Compound & Symmetry & Case & Theory & Result & experiment \\
\hline
ZnO (zinc oxide) & F-43m & +2.4% uniaxial strain along [001] & HSE06 & atomic volume 12.0 Å3/atom & unstrained ZnO (P63mc): volume = 11.90 Å³/atom (298 K, diffraction) \\
InGa3As2Sb2 & R3m & -1.5% biaxial strain in the (11-20) plane & PET-OMat-S (machine-learned potential) & ΔE vs. the undeformed cell 3.784 meV per atom; ⟨σ∥⟩ (tension positive) -1.447 GPa & - \\
Y2Ni2Al & Immm & - & PBEsol & calculated E_gap 0.00 eV & - \\
Cs2KRbAu4Se4 & Imm2 & -1% uniaxial strain along [100] & r2SCAN & calculated minimum vertical band gap 2.317 eV & - \\